First-principles data

Compound, Space group, Method, Result, lab value
C15 ZrMo2, Fd-3m, r2SCAN, bulk modulus B 196 GPa, "bulk modulus = 200.4 GPa (C15 Laves, polycrystal, sample with 5% Mo, corrected for porosity, ultrasonic pulse-echo)"
rhombohedral PrOF, -, r2SCAN, main component V_zz of the EFG tensor at O -0.34 ×10²¹ V/m²; (V_xx − V_yy)/V_zz at the O site 0.00; magnitude of e²qQ/h at the O site 0.213 MHz; position of the highest-frequency peak in the oxygen NQR spectrum 0.064 MHz; main component V_zz of the EFG tensor at F 0.72 ×10²¹ V/m²; (V_xx − V_yy)/V_zz at the F site 0.00, -
LaPd, Pnma, r2SCAN, λ_dip (reflectance) 460 nm; R_min at the reflectivity dip 40 %, -
K3LiPb2O6, C2/m, r2SCAN, K 3p orbital occupancy per atom 5.9; band center ε_3p − E_VBM of occupied K states -11.91 eV; Pb 6s orbital occupancy per atom 1.0; band center ε_6s − E_VBM of occupied Pb states -6.15 eV; Pb 6p orbital occupancy per atom 0.9; band center ε_6p − E_VBM of occupied Pb states -2.48 eV, -
Cs2Hg2ThI6, C2/m, r2SCAN+rVV10, main component V_zz of the EFG tensor at Cs -3.07 ×10²¹ V/m²; (V_xx − V_yy)/V_zz at the Cs site 0.49; magnitude of e²qQ/h at the Cs site 0.255 MHz; position of the highest-frequency peak in the cesium NQR spectrum 0.053 MHz; main component V_zz of the EFG tensor at Th 9.36 ×10²¹ V/m²; (V_xx − V_yy)/V_zz at the Th site 0.72, -
Sb2AsSe2, C2/m, r2SCAN+rVV10 shifted to the HSE06 gap, refractive index at 589 nm for light polarized at 3° to a 3.96; refractive index at 589 nm nearly normal to the ab plane 4.82; b-axis refractive index at 589 nm 5.74, -
CH7CuN9, C2/c, r2SCAN+rVV10, volume per atom 9 Å³ per atom, "volume = 9.27 Å³/atom (293 K, diffraction)"
ScPoAt, Pmmn, r2SCAN+rVV10, volume per atom 36 Å³ per atom, -
VWRhPt, Pmmm, r2SCAN, λ_dip (reflectance) 410 nm; R_min at the reflectivity dip 57 %, -
InPO4·2H2O, P2_1/c, r2SCAN, C46 0.7 GPa, -
TlScSe2, R-3m, r2SCAN+rVV10, "bulk-to-shear modulus ratio 1.70; longitudinal speed of sound 3.71 km/s; transverse sound velocity 2.13 km/s; Debye-averaged speed of sound 2.36 km/s; Debye temperature 239 K; κ_ph,min 0.51 W m-1 K-1", -
AgMn2S4, Fd-3m, r2SCAN, imaginary part of the interband dielectric function at 0.5 eV 28; imaginary part of the interband dielectric function at 0.75 eV 20; imaginary part of the interband dielectric function at 1 eV 9.9; imaginary part of the interband dielectric function at 1.25 eV 13; imaginary part of the interband dielectric function at 1.5 eV 9.1; imaginary part of the interband dielectric function at 2 eV 6.4, -
Nd2Co(SO4)2(TeO3)2, P-1, r2SCAN+U, C44 33.6 GPa; C55 30.6 GPa; C66 21.2 GPa; C14 10.2 GPa; C15 -16.9 GPa; C16 15.6 GPa, -
GdCuSi, P6_3/mmc, r2SCAN, gadolinium 5d density of states at the Fermi energy per eV per gadolinium atom 0.85; gadolinium 4f density of states at the Fermi energy per eV per gadolinium atom 0.016; copper 3d density of states at the Fermi energy per eV per copper atom 0.10; silicon 3p density of states at the Fermi energy per eV per silicon atom 0.25, -
Bi2SbSe4, C2/m, r2SCAN+rVV10, C46 0.7 GPa, -
Sc2Rh2Zn, Immm, r2SCAN, scandium 3d density of states at the Fermi energy per eV per scandium atom 0.59; rhodium 4d density of states at the Fermi energy per eV per rhodium atom 0.28; zinc 3d density of states at the Fermi energy per eV per zinc atom 0.014, -